At the MACE-MPA-0 (machine-learned potential) level, a neutral Mg-site vacancy (V_Mg) (site 1 of 2) in Zn2MgO3 in Cm (36-atom cell, from the pure elements) shows a formation energy E_f of 6.55 eV.
At the PBE level, NiTi5BSi2 in Amm2 shows a density of states N(E) averaged over approximately EF ± 0.4 eV of 0.927 states/eV per atom.
According to HSE06, the (001) surface of PdP2 in C2/c (7.5 Å film) (remark: doubtful: the step to a band edge, which was taken from another method's bands, may not hold here) has a calculated Eg of 0.00 eV. As measured, bulk PdP2 (C2/c) has a band gap of 0.65 eV.
At the LDA level, a (11-20) slab of NbTaTiC3 in P3m1 (4.6 Å film) shows a density of states N(E) averaged over approximately EF ± 0.2 eV of 0.604 states/eV per atom.
At the PBE level, a (110) slab of calcium chromate in I4_1/amd (10.4 Å film) (remark: doubtful) shows an ionization potential (IP) of 7.47 eV.
At the PBEsol level, a (010) slab of Ta2HfC3 in Immm (4.5 Å film) shows an average nearest-neighbor distance of 2.163 Å, a height difference between the highest and lowest nuclei in the film of 2.318 Å and a minimum nearest-neighbour distance of 2.126 Å.
According to r²SCAN, a (11-20) slab of NbTaC2 in P-6m2 (3.7 Å film) has a density of states N(E) averaged over approximately EF ± 0.2 eV of 0.269 states/eV per atom.
At the PBE0 level, Rh2O3(II)-type indium oxide shows a calculated Eg of 3.22 eV. In experiments on In2O3 (Ia-3), the band gap is 2.61 eV (indirect).
At the HSE06@PBE level, a (11-20) film of InGaN2 (about 8 Å thick (on the ordered crystal's own axes)) shows a calculated Eg of 1.68 eV.
At the PBE level, GeHfSn4N8 in Pm shows a mean separation ⟨d⟩ between tin and its 4 closest neighbors of 2.058 Å and a mean separation ⟨d⟩ between hafnium and its 4 closest neighbors of 2.031 Å.
At the MACE-MPA-0 (machine-learned potential) level, a neutral Al-site vacancy (V_Al) in MgCu2-type Al2Sr (48-atom cell, Sr-rich) shows a formation energy E_f of 0.86 eV.
According to r²SCAN, the (0001) surface of EuCd2As2 in P-3m1 (7.1 Å film) has a largest on-site spin moment of 6.850 μ_B.
At the PBEsol level, VNb3O8 in C222 (remark: doubtful: it includes the strain energy of another functional's geometry) shows a mixing energy relative to NbO2 and VO2 in the I41/amd structure of -0.353 meV atom⁻¹.
According to PBE, a (11-20) slab of AlGaN2 in P3m1 (4.7 Å film) (remark: doubtful: it includes the strain energy of another functional's geometry) has a surface energy of 2.08 J/m².
At the r²SCAN level, SnCa2Ge2 in P4/mbm shows a lattice parameter along the a axis of 7.409 Å and a unit-cell parameter c of 4.470 Å. Measurements on it find a = 7.486, c = 4.456 Å (diffraction structure refinement).
According to HSE06@PBE, a (10-11) slab of alpha-gallium oxide (6.2 Å film) has an ionization potential (IP) of 9.15 eV.
At the PBEsol level, a (100) slab of Cu2Sb-type manganese aluminum germanide in P4/nmm (5.8 Å film) shows an average nearest-neighbor distance of 2.487 Å, a height difference between the highest and lowest nuclei in the film of 4.164 Å and a minimum nearest-neighbour distance of 2.440 Å.
According to PBE+D3(BJ), GeCrTe3 in R-3 has an atomic volume of 26.5 Å3/atom. In the lab, it shows a volume of 27.36 Å³/atom (270 K, diffraction).
At the r²SCAN level, a (010) slab of AlScIn2N4 in Cm (3.4 Å film) shows an E_vac − E_CBM of 3.15 eV.
According to PBEsol, Ni3TaTi2Ge3 in Amm2 has an E_f of -0.63 eV per atom.
According to r2SCAN+D3(BJ), a sheet of SnSTe in P3m1 (3 layers) has a cleaving energy of 0.33 J/m².
According to PBEsol, the (110) surface of zinc-blende SiGe in F-43m (7.9 Å film, hydrogen-capped) has an E_vac − E_CBM of 3.41 eV.
At the rev-vdW-DF2 level, a neutral Se antisite on the W site (Se_W) (site 2 of 2) in W3TaSe8 in P-6m2 (36-atom cell) shows a density of states N(E) averaged over approximately EF ± 0.4 eV of 0.297 states/eV per atom.
According to BLYP, N substituting for O (site 1 of 2) in TiSiO4 in C2 (under +0.5% of biaxial strain in the (110) plane ({100} on the underlying cubic axes), 25% N) has a calculated width of the largest electronic gap close to EF of 2.700 eV and a calculated energy of the lowest unoccupied state relative to the highest occupied state of 0.000 eV.
According to r²SCAN, a neutral Ge self-interstitial (Ge_i) in SnGe in P-3m1 (36-atom cell) has a density of states N(E) averaged over approximately EF ± 0.4 eV of 0.430 states/eV per atom.
According to MACE-MPA-0 (machine-learned potential), a (100) slab of Zn2MnCa in P4/nmm (6.1 Å film) has a surface energy of 0.59 J/m².
According to PBEsol, La4SeSO12 in C2 has a mean separation ⟨d⟩ between sulfur and its 4 closest neighbors of 1.492 Å and a mean separation ⟨d⟩ between selenium and its 4 closest neighbors of 1.658 Å.
According to PET-OMat-S (machine-learned potential), a (111) slab of K2PtCl6-type rubidium hexachlorotitanate (11.4 Å film) has a surface energy of 0.04 J/m².
According to PBE+D3(BJ), a neutral Pb-site vacancy (V_Pb) in PbLi3 in Fm-3m (32-atom cell, Pb-rich) (remark: doubtful: it includes the strain energy of another functional's geometry) has a formation energy E_f of 1.91 eV.
At the MACE-MPA-0+D3(BJ) (machine-learned potential) level, the (010) surface of ScGa2Al3N6 in C2/m (13.4 Å film) shows a surface energy of 2.75 J/m².
At the PBEsol level, a (110) slab of NbVN2 in Cmc2_1 (11.8 Å film) shows a surface energy of 3.29 J/m².
At the r2SCAN+D3(BJ)-ATM level, a (11-20) slab of AlInSbAs in P3m1 (6.6 Å film) shows a surface energy of 0.66 J/m².